(0 0 1) copper surface, 3.6 Å thick film; LDA (remark: doubtful: it includes the strain energy of another functional's geometry); surface energy σ: 2.0 J m⁻²; vs measured: Cu (Fm-3m): mean surface energy 1.72 J/m² (solid at melting point)
ordered Ge0.7Si0.3 in No. 8, neutral Li interstitial (Li_i), 30-atom simulation cell, Ge-rich chemical potentials; PBE (remark: doubtful: it includes the strain energy of another functional's geometry); E_f: 0.4 eV
TaW3Ag in No. 8; PET-OMAD-S (machine-learned potential); polycrystalline shear modulus in the Voigt-Reuss-Hill approximation: 75.39 GPa; polycrystalline Young's modulus (Hill): 204.7 GPa; Hill-averaged Poisson ratio: 0.358; polycrystalline longitudinal sound velocity: 4.442 km/s; polycrystalline transverse sound velocity: 2.089 km/s; ΘD (elastic): 276.9 K
(0001) dhcp lanthanum surface in No. 194, 9.1 Å thick film; PBE; electronic DOS in a window of about ±0.2 eV centered on the Fermi energy: 2.078 states/eV per atom
GeSiO4 in P21212, (010) surface, 4.7 Å film; rigid-ion Morse (force field); surface energy σ: 1.3 J m⁻²
(1 0 0) LaCo2B2 surface in No. 139, 3.6 Å thick film; PBEsol; E_vac − EF: 3.6 eV
MnP-type PdSn; LDA; electronic DOS in a window of about ±0.2 eV centered on the Fermi energy: 0.244 states/eV per atom
(10-10) NiAu surface in No. 166, 4.1 Å thick film; PBE; electronic DOS in a window of about ±0.2 eV centered on the Fermi energy: 1.380 states/eV per atom; electron spin polarization in an energy window around EF: -73.94 %; maximum site-projected spin moment: 0.839 μB
(0 1 0) ordered Ge0.5Si0.5P surface in No. 8, 6.9 Å thick film; BLYP; theoretical Eg^dir: 0.574 eV
TaSnSe4 in No. 164, neutral Sn interstitial (Sn_i), 24-atom simulation cell; optB88-vdW; electronic DOS in a window of about ±0.4 eV centered on the Fermi energy: 0.309 states/eV per atom
manganese silicon nitride in No. 33, Ga dopant on a Si site (Ga_Si), 1/8 substitution; PBE (remark: doubtful); net magnetic moment of the simulation cell (spin only): 0.051 μB; maximum site-projected spin moment: 3.932 μB
(1 1 0) aluminum tantalate surface in No. 109, 9.2 Å thick film; HSE06@PBE; theoretical band-gap energy: 5.0 eV
Al2NP in R3m, (11-20) surface, 7.0 Å film; PBEsol; valence band maximum below the vacuum level: 5.3 eV
HfZrTiN3 in No. 156, vanadium dopant on a Zr site, 1/4 substitution; PBEsol; a-axis length: 3.115 Å; c-axis length: 7.582 Å; mean dopant–neighbour distance over the 6 closest atoms: 2.196 Å; lattice volume change on a per-atom basis: -2.106 %
MoReS2Se2 in No. 8; LDA; electronic DOS in a window of about ±0.2 eV centered on the Fermi energy: 0.409 states/eV per atom
Ta2Nb2C3 in No. 160; PBEsol; a-axis length: 3.111 Å; c-axis length: 30.48 Å; calculated density: 11.38 g/cm³; average nearest-neighbour interatomic distance: 2.183 Å; shortest interatomic distance: 2.137 Å
HfTi2VO8 in No. 6, neutral missing O atom (Va_O) (site 8 of 8), 24-atom simulation cell; r²SCAN; net magnetic moment of the simulation cell (spin only): 2 μB; maximum site-projected spin moment: 0.975 μB
Gd8O8SeS3 in No. 164; SevenNet-l3i5 (machine-learned potential); ΔHf: -3.1 eV/atom
SnGeO4 in Cmmm, neutral Sn vacancy, 24-atom cell; PBEsol (remark: doubtful); net magnetic moment of the simulation cell (spin only): 3.969 μB; maximum site-projected spin moment: 0.465 μB
(11-20) CdIn4As4S surface in No. 160, 8.7 Å thick film; HSE06; electron affinity χ: 4.0 eV
SnGeSi4 in No. 8; PET-OMAD-S (machine-learned potential); volume: 22 Å^3/atom
SnHfGeSiO8 in No. 3; HSE06@PBE; theoretical band-gap energy: 4.1 eV
GeSi4C in No. 156, As dopant on a Ge site (As_Ge), 1/4 substitution; RPBE; electronic DOS in a window of about ±0.4 eV centered on the Fermi energy: 0.154 states/eV per atom
(0 1 0) PdSeS surface in No. 29, 5.9 Å thick film; PBEsol; theoretical band-gap energy: 0.8 eV; vs measured: bulk PdSeS (alloy, Pbca): band gap 0.65 eV